Computed values

SevenNet-l3i5 (machine-learned potential) gives paratellurite (tellurium dioxide) a volume of 15.7 Å³ per atom. In experiments on TeO2 (P41212), the volume is 14.70 Å³/atom (diffraction).

DFT (r2SCAN) gives orthorhombic Nb$_3$ScTa$_5$ [Imm2] a volume of 18.6 Å³ per atom.

hybrid DFT (HSE06) predicts that tetragonal silicon carbide [P4$_2$/mnm] has a volume of 10.7 Å³ per atom. When SiC (R3m) is measured, the volume is 10.34 Å³/atom (diffraction).

DFT (r2SCAN) predicts that triclinic Co$_5$Ni$_5$Rh [P1] has a volume of 11.0 Å³ per atom.

DFT (r2SCAN) gives orthorhombic Br$_2$Cs$_2$I$_2$Pt [Pmm2] a volume of 46.9 Å³ per atom.

MACE-MPA-0 (machine-learned potential) gives monoclinic Ge$_4$La$_3$Pt$_2$ [C2/m] a volume of 23.7 Å³ per atom.

HSE12s gives tetragonal Ag$_4$AuCaMg [I$\bar{4}$m2] a volume of 20.3 Å³ per atom.

DFT (r2SCAN) gives Co2NiAg [I4/mmm] a volume of 12.4 Å³ per atom.

hybrid DFT (HSE06) predicts that monoclinic N$_8$Ti$_3$VZr$_2$ [Cm] has a volume of 10.0 Å³ per atom.

DFT (r2SCAN) predicts that rhombohedral CdHgTe$_5$Zn$_3$ [R3m] has a volume of 31.2 Å³ per atom.

rigid-ion Morse (force field) gives trigonal BaCa$_2$MgO$_8$SiSn [P3] a volume of 13.8 Å³ per atom.

EAM (force field) gives rhombohedral Fe$_7$W$_6$ [R$\bar{3}$m] a volume of 13.5 Å³ per atom.